According to HSE06, Pt2CoAl3 in P4/mmm, no. 123 (+1.5% strain applied along the [110] axis) has a near-Fermi-level density of states (DOS, window half-width ≈ 0.2 eV) of 0.240 states/eV per atom, an energy difference ΔE with respect to the unstrained lattice of 1.812 meV/atom and a longitudinal stress in uniaxial tension (+) or compression (−) of 3.244 GPa.
At the PET-OMAD-S (machine-learned potential) level, ScHfN in P3m1, no. 156 shows a mean atomic volume of 15 Å3/atom.
At the PBEsol level, Cd2ZnS3 in P3m1, no. 156 shows a mean atomic volume of 23 Å3/atom.
According to LDA, Ti2PdCoZn2In2 in P-4m2, no. 115 has a mean atomic volume of 15 Å3/atom.
At the evGW0@r²SCAN level, Zn4As2IBr in I-4, no. 82 ((100)-plane biaxial strain: +1.6%, cell clamped out of plane) shows a theoretical band gap of 2.4 eV.
At the r²SCAN level, Fe2CoSn3 in Cmmm shows an E_f of 0.1 eV atom⁻¹.
At the r²SCAN level, Sn3GeO8 in P-4m2, no. 115 (-1% (110) biaxial strain) shows a cell length a of 3.935 angstrom, a unit cell dimension c of 9.847 angstrom, a volumetric mass density of 6.065 g/cm³, an average nearest-neighbour interatomic distance of 1.976 angstrom, a shortest Sn–neighbor distance in the first coordination shell of 2.029 angstrom and a d_max from Sn to its first coordination shell of 2.088 angstrom.
At the HSE06 level, NaZnSb in P-6m2, no. 187 shows a mean atomic volume of 28 Å3/atom. Experimentally, NaZnSb (P4/nmm) has a volume of 24.61 Å³/atom (diffraction).
At the GFN1-xTB (tight binding) level, InGa2Al3As6 in P3m1, no. 156 shows a mean atomic volume of 23 Å3/atom.
At the vdW-DF3-opt2 level, BaAgGa6 in P4/mmm shows a mean atomic volume of 21 Å3/atom.
At the r²SCAN+D3(BJ) level, Bi2OS2 in Ibam, no. 72 shows a lowest optical phonon frequency at Γ (imaginary shown as negative) of -69.15 cm-1, a relative permittivity εr (electronic contribution, averaged over directions) of 11.77 and a static refractive index n(0) averaged over directions of 3.430.
According to PET-MAD-S 1.6 (machine-learned potential), MgGaAl in I4mm, no. 107 has a mean atomic volume of 18 Å3/atom.
At the MACE-MPA-0 (machine-learned potential) level, CaSc2SnO6 in R3, no. 146 shows a second-order elastic constant C44 of 68.17 GPa, a Poisson's ratio (Voigt–Reuss–Hill average) of 0.296, a polycrystalline longitudinal elastic wave velocity vl of 7.299 km/s, a transverse elastic wave velocity in the polycrystal of 3.930 km/s and a Debye temperature ΘD from the average sound velocity of 557.5 K.
At the optB88-vdW level, MoNi2 in Cmcm shows an E_f of -0.1 eV atom⁻¹.
According to optPBE-vdW, RhPt5 in C2/m, no. 12 (+3.6% strain applied along the [100] axis) has a mean atomic volume of 16 Å3/atom.
According to GFN1-xTB (tight binding), In3P2As in Pmn21 has a mean atomic volume of 27 Å3/atom.
At the HSE06 level, La2InGa3Al4 in Amm2, no. 38 shows a near-Fermi-level density of states (DOS, window half-width ≈ 0.4 eV) of 0.395 states/eV per atom, a frequency of the highest optical mode at Γ in the computed cell of 289.1 cm-1 and a ΔE_mix vs. I4/mmm LaGa2Al2 and I4/mmm LaIn2Al2 of 6.798 meV/atom.
At the Stillinger-Weber (force field) level, Cd2Zn3S2Se3 in R3m shows a second-order elastic constant C44 of 31.42 GPa, a Poisson's ratio (Voigt–Reuss–Hill average) of 0.282, a polycrystalline longitudinal elastic wave velocity vl of 4.706 km/s, a transverse elastic wave velocity in the polycrystal of 2.593 km/s and a Debye temperature ΘD from the average sound velocity of 300.3 K.
According to r²SCAN, L12 PtPd3 (-3% (001) biaxial strain) has a mean atomic volume of 15 Å3/atom.
At the HSE06 level, Sr3SSe2 in P-3m1, no. 164 (at a pressure of 0.5 GPa) shows a theoretical band gap of 3.1 eV.
According to PET-OMAD-S (machine-learned potential), BaNbNO2 in P4mm, no. 99 has a bulk modulus of 117 GPa.
According to N12, CdIn2S4 in P-42m, no. 111 has a mean atomic volume of 26 Å3/atom. Measurements on CdIn2S4 (Fd-3m) find a volume of 22.48 Å³/atom (diffraction).
At the MACE-MPA-0 (machine-learned potential) level, Cs2SrMnI6 in Fm-3m, no. 225 shows a Poisson's ratio (Voigt–Reuss–Hill average) of 0.299, a polycrystalline longitudinal elastic wave velocity vl of 2.696 km/s, a transverse elastic wave velocity in the polycrystal of 1.444 km/s and a Debye temperature ΘD from the average sound velocity of 133.6 K.
At the r²SCAN level, ZrTiMo2N4 in Pmmm shows an E_f of -1.0 eV atom⁻¹.
According to r²SCAN, YZrC2 in P4/mmm, no. 123 (constrained to the YZrN2 lattice) has a near-Fermi-level density of states (DOS, window half-width ≈ 0.2 eV) of 0.389 states/eV per atom, a mean Fermi speed of 6.709 10⁵ m/s, a directionally averaged bare plasma frequency of 6.136 eV, a ħω_p,ab of 6.177 eV, a bare c-axis plasma frequency ωp,c of 6.053 eV and a ρ × λ (directional average) of 9.347 10⁻¹⁶ Ω m².
At the PBEsol level, Li2AuCl in Fm-3m, no. 225 shows a lowest optical phonon frequency at Γ (imaginary shown as negative) of 14.38 cm-1 and an optical birefringence (extraordinary minus ordinary) of 0.000.
At the MACE-MPA-0 (machine-learned potential) level, SrCa3Sn2O8 in Pm, no. 6 shows an arithmetic mean of the Voigt and Reuss shear moduli of 56.29 GPa, an isotropic Young's modulus in the Voigt–Reuss–Hill (VRH) scheme of 144.9 GPa, a frequency of the highest optical mode at Γ in the computed cell of 572.2 cm-1, a ΔE_mix vs. Pbam Ca2SnO4 and Pbam Sr2SnO4 of 6.614 meV/atom, a Poisson's ratio (Voigt–Reuss–Hill average) of 0.287 and a polycrystalline longitudinal elastic wave velocity vl of 6.218 km/s.
At the r²SCAN+D3(BJ)-ATM level, CaBiSbTiO6 in R3, no. 146 shows a hole effective mass (harmonic mean over directions) of 4.425 m_e and a frequency of the highest optical mode at Γ in the computed cell of 680.7 cm-1.
According to sX-LDA, GaCl2Br in C2/m, no. 12 has a theoretical direct band gap of 4.574 eV.
At the PBEsol level, MgZnO2 in I41/amd (at 5 GPa) shows a lowest optical phonon frequency at Γ (imaginary shown as negative) of 161.1 cm-1, a directionally averaged lattice thermal conductivity κL at 300 K of 18.48 W m⁻¹ K⁻¹, a κL (⊥ c, 300 K) of 19.05 W m⁻¹ K⁻¹, a κph ∥ c at 300 K of 17.34 W m⁻¹ K⁻¹ and an average lattice thermal conductivity of the isotopically pure crystal at 300 K of 18.77 W m⁻¹ K⁻¹.
According to PBEsol, Ga7P3Bi2Sb2 in R3m, no. 160 has an E_f of -0.1 eV atom⁻¹.
At the PBEsol0 level, In3B2P2As3 in R3m, no. 160 shows a mean atomic volume of 21 Å3/atom.